[DFT-HSE06] ZnN6 in No. 5, (001) plane strained biaxially by -1%: volume = 14.7 Å3/atom
[CHGNet 0.3.0+D3(BJ) (machine-learned potential)] dimorphite (tetraarsenic trisulfide) (remark: doubtful: it relaxed to a cell whose proportions differ from the given one's by over 8%): volume = 21.2 Å3/atom; vs observed: volume = 26.08 Å³/atom (diffraction)
[PET-OMAD-S (machine-learned potential)] CoCa8 in No. 225, uniaxial strain ε = +1.5% along [110]: volume = 36.7 Å3/atom
[HSE06+D3] SnGeSSe3 in No. 156, (0001) plane strained biaxially by +1.6%: volume = 24.5 Å3/atom
[DFT-HSE06] Cd6MgS7 in No. 160: volume = 25.1 Å3/atom
[PET-MAD-S 1.6 (machine-learned potential)] Nb4GaC2 in R-3m, -2% uniaxial strain along [11-20]: volume = 14.2 Å3/atom
[DFT-r2SCAN] MoTi6Nb in No. 123: volume = 16.9 Å3/atom
[r²SCAN+D3(BJ)] Nb2MoSe6 in C2/m: volume = 21.8 Å3/atom
[DFT-PBEsol] GaFe4Ti3 in No. 123: volume = 12.1 Å3/atom
[DFT-PBEsol] Ru7Cr3 in No. 12: volume = 12.9 Å3/atom
[DFT-HSE06] CrTa2 in No. 139, uniaxial strain ε = +0.5% along [110]: volume = 15.8 Å3/atom
[r²SCAN+D3(BJ)] SnGa2Si3O11 in No. 1: volume = 13.5 Å3/atom
[DFT-r2SCAN] MnLi2SiSe4 in No. 121: volume = 23.1 Å3/atom
[r²SCAN+SOC] Zn2InAs2 in I4/mmm: volume = 21.5 Å3/atom
[DFT-r2SCAN] RuZr2Ge2 in No. 127, uniaxial strain ε = +0.5% along [110]: volume = 17.5 Å3/atom
[DFT-r2SCAN] Al2HgO4 in No. 111: volume = 13.5 Å3/atom
[r²SCAN+SOC] PbRu2S6 in P-31m, at 6 GPa: volume = 17.8 Å3/atom
[CHGNet 0.3.0 (machine-learned potential)] ZrHfBa2F12 in No. 21: volume = 15.6 Å3/atom
[DFT-PBEsol] Mg4ZnSeTe4 in Cm: volume = 30.7 Å3/atom
[MACE-MPA-0 (machine-learned potential)] Nb6GeSb in Pm-3: volume = 18.1 Å3/atom
[DFT-PBEsol] B4As3P in P-43m: volume = 13.1 Å3/atom
[DFT-r2SCAN] Al5Ga3N7Sb in No. 156: volume = 12.9 Å3/atom
[DFT-PBEsol] Ag2InF5 in Cmcm: volume = 17.1 Å3/atom
[CHGNet 0.3.0+D3(BJ) (machine-learned potential)] CsKIn2F6 in R3, +0.8% biaxial strain in the (10-10) plane: volume = 20.0 Å3/atom